* Pd7Se2 (space group P21/c, #14): GGA-PBEsol a-axis length 5.530 angstrom, lattice parameter b 5.345 angstrom, unit-cell edge length c 9.355 angstrom, mass density 10.87 g/cm^3, average nearest-neighbour interatomic distance 2.456 angstrom, β angle of the conventional unit cell 93.68 degrees [measured: a = 5.495, b = 5.37, c = 9.441 Å (diffraction, on the paper's own axes)]